Simulation summary

According to r2SCAN+rVV10, TlLiHPO3 (space group P3, #143) has a formation energy from the elements of -1.76 eV atom⁻¹.
According to DFT (r2SCAN), Fe2Ba2LiN3 (space group C2/c, #15) has a magnetic moment of 0.00 μB/atom.
At the DFT (r2SCAN) level, USi3 (space group Pm-3m) shows a highest magnetic moment on any atom of 1.07 μB, a μ_0M_s of 0.00 T, an absolute value of the spin polarization at EF of 0.0 % and an energy by which FM order is favored over the best competing order of -34 meV per magnetic atom.
At the an independent-particle absorption spectrum (r2SCAN+rVV10, shifted to HSE06's gap) level, beta-InCl (gap: HSE06, wavelength: 589, thickness: 500) shows a calculated energy of the absorption threshold above the fundamental gap of 0.09 eV, a spread of the absorption onset energy E_onset between polarisations of 0.65 eV, an α at λ = 589 nm of 0.00 per μm, a photovoltaic efficiency limit for an absorber thickness of 500 nm of 12.8 %, a n(589 nm) of 2.47 and a Δn(589 nm) of 0.218.
According to hybrid DFT (HSE06), AuAgTe (space group Cmcm, #63) has a volume per atom of 28.1 Å³ per atom.
At the r2SCAN+D4 level, stishovite (SiO2) (space group P42/mnm) shows a volume per atom of 7.7 Å³ per atom. Experiment gives SiO2 (P42/mnm) a volume of 7.75 Å³/atom (diffraction).
At the DFT (r2SCAN) level, CuTiLi4P3 (space group Imm2, #44) shows a clamped-ion permittivity ε∞ computed with the r2SCAN functional of 9.43.
According to DFT (r2SCAN), IrSi2 (space group Fm-3m, #225) has a density ρ of 9.02 g/cm3, an energy relative to the most stable decomposition products of 59 meV per atom and a density of states at the Fermi level of 0.31 per eV per atom.